Computed values

With MACE-MPA-0 (machine-learned potential), we obtain for substitutional Al on the Cu site (Al_Cu) in Cr2CuSe4 (space group No. 141) (1 of 4 replaced) a substitutional energy of -1.32 eV.
With PET-MAD-S 1.6 (machine-learned potential), we obtain for Al5InN6 (space group No. 12) a mean atomic volume of 9.0 Å³/atom.
Calculations on a sheet of Pb3SnO4 (space group Pm) (1 layer) with SevenNet-l3i5+D3(BJ) (machine-learned potential) yield a formation energy per atom of -1.12 eV per atom.
With DFT-PBEsol, we obtain for beta-lithium sulfate (space group No. 14) a mean atomic volume of 11.8 Å³/atom. Experimentally, it has a volume of 11.70 Å³/atom (diffraction).
With PW91, we obtain for a (010) slab of IrPtSi2 (space group No. 11) (d_slab = 3.6 Å) a DOS within ~0.2 eV of E_F of 0.508 states/eV per atom.
With DFT-PBE, we obtain for the (010) surface of Cu2Al5 (space group P-1) (17.0 Å film) a DOS within ~0.2 eV of E_F of 0.407 states/eV per atom.
With AM05, we obtain for ordered TiV2Ta0.5Nb0.5Si4 (space group No. 38) a theoretical band-gap energy of 0.00 eV.
Calculations on a neutral B vacancy in w-BN (space group P63mc) (48-atom cell, B-rich) with r2SCAN+rVV10 (remark: doubtful: it includes the strain energy of another functional's geometry) yield a formation energy of 7.98 eV.
Calculations on IrPd2Rh (space group No. 12) with DFT-PBEsol yield a DOS within ~0.2 eV of E_F of 1.468 states/eV per atom and an average Fermi velocity of 3.419 10⁵ m/s.
Calculations on molybdenite (molybdenum disulphide) (space group No. 194) (+2.4% biaxial strain in the (0001) plane) with PBE+D3(BJ) yield a theoretical max. energy gap near E_F of 0.612 eV and a theoretical ε(lowest unoccupied) − ε(highest occupied) of 0.612 eV.
Calculations on the (010) surface of TiGeO4 (space group Cmmm) (6.4 Å film) with PBE+U yield an E_vac − E_CBM of 5.51 eV.
With DFT-PBE, we obtain for a (010) slab of CNNbTa (space group No. 8) (d_slab = 9.0 Å) a WF of 4.17 eV.
With DFT-PBE, we obtain for a (100) slab of ordered MgSn0.5Si0.5N2 (space group No. 82) (d_slab = 4.7 Å) an ionization potential of 4.24 eV.
With DFT-r2SCAN, we obtain for Sc3AlInN5 (space group Cm) a harmonic average of the effective mass of holes over crystal directions of 0.640 mₑ.
With DFT-PBE, we obtain for a (010) slab of HfO4V (space group No. 65) (d_slab = 6.7 Å) a WF of 5.15 eV.
With PBE+D3(BJ), we obtain for a freestanding sheet of antimony(III) telluride (space group No. 166) (2-layer slab) an ionization potential of 4.64 eV.